rVV10 predicts that triclinic C₉H₆FNO₃Te (space group P1̄, no. 2) has a heat of formation of -0.20 eV per atom. HSE gives cubic Cs₂H₆Si (space group Fm3̄m, no. 225) an effective mass of electrons of 0.43 m₀. BEEF-vdW predicts that tetragonal CdHg₂MgS₄ (space group P4mm, no. 99) has a theoretical energy band gap of 0.00 eV. HSE gives orthorhombic CoW₅ (space group Cmmm, no. 65) a magnetic moment of 0.42 μB per atom. HISS predicts that La4Zn4InSn3 (space group Pm) has a N(E) within ~0.4 eV of E_F of 0.418 states/eV per atom. r²SCAN predicts that rhombohedral CMoNTi (space group R3m, no. 160) has a cell volume per atom of 10.0 A^3/atom. r²SCAN gives tetragonal AlCo₂Fe₂GaTi₂ (space group P4̄m2, no. 115) (on the lattice of Ti2Fe2Ir2AlGa) a mean nearest-neighbour distance of 2.575 Å and a Co-site bond length averaged over the 8 nearest neighbours of 2.578 Å. GGA-PBEsol predicts that orthorhombic FeMn₃Nb₄ (space group Pmmm, no. 47) (-0.8% biaxial strain in the (010) plane) has a distance from Mn to its farthest first-shell neighbor of 2.630 Å and a strain along the (010) plane normal of 0.868 %. rVV10 gives C10H16N2O8Pd (space group P1) (at 0.5 GPa) a unit cell dimension a of 4.764 Å, a lattice parameter b of 5.080 Å, a lattice constant c of 13.43 Å, a volumetric mass density of 2.143 g/cm³, a mean nearest-neighbour distance of 1.149 Å and a d_min(C–first shell) of 1.096 Å. Experimentally, C10H16N2O8Pd (P1) has a = 4.886, b = 5.16, c = 13.365 Å (single crystal, 200 K, single-crystal X-ray diffraction, on the paper's own axes). AK13 gives tetragonal Ac₂O₄Zn (space group I4/mmm, no. 139) a harmonic average of the effective mass of holes over crystal directions of 0.766 m₀. r2SCAN+D3(BJ) predicts that rhombohedral Bi₂S₂Se (space group R3̄m, no. 166) has a cell volume per atom of 27.1 A^3/atom. HSE gives orthorhombic AlAu₄Ga (space group Pmc2₁, no. 26) a heat of formation of -0.24 eV per atom.